First-principles data

PET-MAD-S 1.6 (machine-learned potential) predicts that TiGeSi [F222] has a volume of 15 A^3/atom.
HSE06 gives an isolated sheet of Hf2ZrSe6 [C2/m, monoclinic] (number of layers: 2) a CBM depth below vacuum of 4.9 eV.
r²SCAN gives the (100) surface of silicon carbide (SiC) [C2/m, monoclinic] (19.9-Å-thick slab) a CBM depth below vacuum of 3.5 eV. Experimentally, SiC (6H, P63mc) has an electron affinity of 3.45 eV.
PBEsol predicts that In substituting for Pd in LaPdCu4 [R3m] (1 in 4) has a density of states within about 0.4 eV of the Fermi energy of 0.444 states/eV per atom.
GFN1-xTB (tight binding) gives Al6P2As3Sb [Cm, monoclinic] a highest Gamma-point phonon wavenumber of the calculated cell of 413.1 cm^-1.
r2SCAN+rVV10 predicts that a Cu4OSe(110) slab [P-43m, cubic] (9.9-Å-thick slab) has an E_vac − E_VBM of 5.1 eV.
PBEsol gives a MgZnO2(11-20) slab [P3m1, trigonal] (8.2-Å-thick slab) an E_vac − E_VBM of 5.8 eV.
rev-vdW-DF2 gives Sb incorporated on the S sublattice (site 4 of 6) in PdTiMoS6 [Cm, monoclinic] (1 in every 18 substituted) (remark: doubtful: it includes the strain energy of another functional's geometry) a ΔE_sub of 1.2 eV.
PBEsol gives a neutral Mg vacancy (site 3 of 3) in Mg5ZnO6 [Cmmm] (24-atom cell) an average nearest-neighbor outward relaxation at the defect site of 0.111 angstrom and a maximum change in position of a host atom of 0.139 angstrom.
PBE+D3(BJ) gives an isolated sheet of Sb4S3Te3 [Cm, monoclinic] (number of layers: 2) (remark: doubtful) a CBM depth below vacuum of 4.0 eV.
PBE predicts that neutral H at an interstitial site in Na3Cl2I [P-3m1, trigonal] ((0001) biaxial strain ε = +2.4% (indexed on the ordered crystal's axes), 24 atoms per cell) has a maximum change in position of a host atom of 0.151 angstrom.
r²SCAN gives P incorporated on the O sublattice (site 4 of 4) in Re2MoO9 [Cmmm, orthorhombic] (1 in every 18 substituted) a density of states within about 0.4 eV of the Fermi energy of 0.327 states/eV per atom.
LDA predicts that a fcc gold(001) slab (8.2-Å-thick slab) has a theoretical Eg of 0.0 eV. Measurements on bulk Au (Fm-3m) find a band gap of 0 eV (a metal, no gap).
PBEsol gives Ba2ZrPbO6 [P4/mmm, tetragonal] (remark: doubtful) a hole eff. mass (directional harmonic avg.) of 0.689 m0.
r²SCAN predicts that a SrBi2O6(11-20) slab [P-31m, trigonal] (11.1-Å-thick slab) has a theoretical minimum direct energy gap of 1.317 eV.
PBEsol gives Ca2SnHfO6 [P4mm, tetragonal] an E_f of -2.8 eV atom⁻¹.
PBE predicts that O incorporated on the N sublattice (site 4 of 4) in Pb3Hf3N8 [Imm2, orthorhombic] (1 in every 16 substituted) has a theoretical energy of the lowest unoccupied state relative to the highest occupied state of 0.000 eV.
PBEsol gives Ti2MnCo [Fm-3m, cubic] an a of 5.857 angstrom.
PBE+D3(BJ) predicts that Al2Ga2Sb3Bi [Pmm2, orthorhombic] has a highest Gamma-point phonon wavenumber of the calculated cell of 328.7 cm^-1.
WC gives the (0001) surface of germanium (Ge) [P6_3/mmc, hexagonal] (7.4-Å-thick slab) a density of states within about 0.2 eV of the Fermi energy of 0.444 states/eV per atom.
LDA predicts that an alpha-nickel monosulfide(10-10) slab [P6_3/mmc, hexagonal] (12.0-Å-thick slab) has a density of states within about 0.2 eV of the Fermi energy of 0.663 states/eV per atom.
PBE+D3(BJ) predicts that a neutral Cd vacancy defect in PbCdI4 [R-3m, rhombohedral] (cell size N_atoms = 24) has an average nearest-neighbor outward relaxation at the defect site of 0.005 angstrom and a maximum change in position of a host atom of 0.058 angstrom.
PBEsol predicts that CuAlSnO4 [Imma] has an E_f of -1.7 eV atom⁻¹.
PBE+D4 gives a neutral Ca vacancy defect (next to 16 Al) in Ca2CuAl7 [P4mm, tetragonal] (relative to the pure elements, supercell of 40 atoms) (remark: doubtful: it includes the strain energy of another functional's geometry) a formation energy E_f of 2.7 eV.
PBE gives the (100) surface of NbWO4 [I-4m2] (4.0 Å film) a mean nearest-neighbour distance of 1.897 angstrom, a film thickness measured between the outermost atomic centers of 3.113 angstrom and a minimum nearest-neighbour distance of 1.818 angstrom.
PBEsol gives K3B2Ta2NbO12 [Amm2, orthorhombic] an E_f of -2.7 eV atom⁻¹.
mBJ predicts that PbMgSeTe [R3m, rhombohedral] has a theoretical largest energy gap near the Fermi level of 1.048 eV and a theoretical energy of the lowest unoccupied state relative to the highest occupied state of 1.048 eV.
PBEsol gives HfZrSi2O8 [I-4m2, tetragonal] (remark: doubtful: it includes the strain energy of another functional's geometry) an E_f of -3.2 eV atom⁻¹.
PBE gives a PtNiGe2(010) slab [Pmn2_1, orthorhombic] (5.6-Å-thick slab) a work function of 4.5 eV.
PBE gives a (110)-cut slab of SnSeS (parent-cubic {100} orientation, thickness of about 8 Å, with replacement of the outermost sulfur by oxygen) an E_vac − E_VBM of 5.9 eV.
r²SCAN predicts that In incorporated on the Si sublattice (site 2 of 2) in Si5GeN8 [I-4, tetragonal] (doped with 20% indium) has a total spin magnetic moment of the cell of 1 μ_B and a largest on-site spin moment of 0.118 μ_B.
LDA predicts that a neutral native O interstitial in SnSi3O8 [Cmmm, orthorhombic] (relative to the pure elements, supercell of 24 atoms) (remark: doubtful: it includes the strain energy of another functional's geometry) has a formation energy E_f of 2.0 eV.